DFT results

1. antimony telluride (Sb2Te3) (R-3m), pressurized to 6 GPa: PBE+D3 (remark: without LO-TO splitting) top zone-centre optical mode 173 cm^-1 [experiment: Sb2Te3 (rhombohedral layered tetradymite type, R-3m) at ambient pressure: highest zone-centre phonon = 165.3 cm⁻¹ (single crystal, 300 K, Raman spectroscopy)]